DFT results

a Pourbaix diagram (r²SCAN, with tabulated energies of ions and oxides) run on BaCo2(AsO4)2 (space group R-3), pH: 8 finished: Pourbaix decomposition energy at pH 8 and 0.9 V = 0.12 eV atom⁻¹, fraction of atoms, not counting oxygen and hydrogen, that pass into solution or the gas phase at pH 8 and a potential of 0.9 V = 60 %, volume ratio of oxygen-containing solid products to the parent phase at pH 8 and 0.9 V = 0.3